Calculated properties

Compound & Space group & Case & Theory & Remark & Result & experiment \\
\hline
Cr$_{2}$C & #58 & - & PBEsol & - & ΔE$_{f}$ -0.17 eV per atom & - \\
Cu4ZrTe4 & I-42m & - & HSE06 & - & computed smallest direct gap 2.18 eV; computed E$_{g}$^SOC 1.84 eV & - \\
V$_{6}$Fe$_{7}$ & #166 & Hf at infinite dilution & r2SCAN & - & dissolution energy of hafnium -0.73 eV; hafnium solution energy E$_{sol}$ at saturation -0.28 eV; ΔV$_{rel}$(Hf) 7.2 Å3 & - \\
defect chalcopyrite ZnIn$_{2}$Se$_{4}$ & - & (100) face & HSE06, as a correction to r²SCAN+rVV10 & about 0.4 eV less on a face of like energy & HSE06 E$_{vac}$ − E$_{VBM}$ at the most stable surface 6.91 eV; HSE06 electron affinity 4.97 eV & - \\
KPt$_{2}$In$_{2}$ & #139 & - & r²SCAN+rVV10 & - & elongation of the equilibrium crystal shape 1; equilibrium morphology flatness 1.04; fractional area of the dominant set of symmetry-equivalent faces on the Wulff polyhedron 37 %; area-weighted mean surface energy from the Wulff construction 0.85 J/m²; formation energy of a 5-nanometer particle -0.269 eV per atom; equilibrium morphology sphericity 0.96 & - \\
Te$_{7}$O$_{6}$F$_{30}$ & #148 & - & G₀W₀@r²SCAN & - & fast impact-ionisation onset E$_{onset}$ (electrons, G0W0) 16.4 eV; onset energy of fast impact ionization for holes (G0W0) 9.4 eV; G0W0 electron lifetime at 15 eV above the CBM 17.46 fs; computed G0W0 band gap used for the impact ionization rates 6.50 eV & - \\
Ta$_{7}$Mo$_{5}$ & #65 & - & r2SCAN & - & cell volume per atom 16.9 Å³/atom & - \\
rhombohedral Bi$_{2}$Te$_{3}$ & #166 & - & rev-vdW-DF2 & - & cell volume per atom 34.9 Å³/atom & volume 33.87 Å³/atom (diffraction) \\
Co$_{2}$Sn$_{3}$ & #15 & - & r2SCAN & - & modulus of rigidity 45 GPa; Young modulus 116 GPa & - \\
AuAsSe & #62 & - & r2SCAN & - & ΔE for the lowest-energy site swap of two unlike atoms 0.87 eV & - \\
ordered Sn$_{0.75}$Ge$_{0.25}$Te & #160 & Co$_{i}$ & r²SCAN+rVV10, against HSE06's band edges & - & depth of the donor charge transition level from the CBM 0.07 eV; deepest defect level measured from the nearest band edge 0.07 eV & - \\
Na$_{2}$Sn$_{4}$O$_{9}$ & #165 & - & HSE06 & - & computed bandgap 3.47 eV & - \\
MgHg2Cd2Se5 & C2 & (42-3) surface & r²SCAN+rVV10 & - & surface formation energy 0.43 J/m² & - \\
Sr$_{2}$GdOsO$_{6}$ & #12 & - & r2SCAN & - & incompressibility 148 GPa & - \\
Cd$_{2}$Sn$_{2}$As$_{3}$P & #5 & (100) face & r2SCAN & may be polar & surface formation energy 0.78 J/m² & - \\
YBi$_{17}$In$_{6}$O$_{36}$ & #1 & (01-1) face & r2SCAN & - & surface formation energy 0.47 J/m² & - \\